Compound; Symmetry; Case; Method; Work function Φ [eV]; observed
Y4GeS3; R-3m; (01-15) surface; r²SCAN+rVV10; 3.3; -
BaCuSn2; Cmcm; (150) surface; r²SCAN; 3.5; -
orthorhombic Nd₃SbSe₂; Immm; (010) slab; r²SCAN; 2.9; -
C49 TiSi2; Cmcm; (151) surface; r²SCAN; 4.4; TiSi2 (Fddd): work function 3.95 eV
tetragonal CuNbSi; P4/nmm; (111) slab; r²SCAN; 4.8; -
orthorhombic lanthanum tritelluride; Cmcm; (010) slab; optB86b-vdW; 5.2; LaTe3 (Cmcm): work function 4.7 eV (film, 20 nm, (010) face, Kelvin probe force microscopy immediately after exfoliation)
tetragonal Bi₂Ag₂Sr; P4/nmm; (201) slab; r²SCAN+rVV10; 3.7; -
Zr2Ta2C3; C2/m; (201) surface; r²SCAN; 3.7; -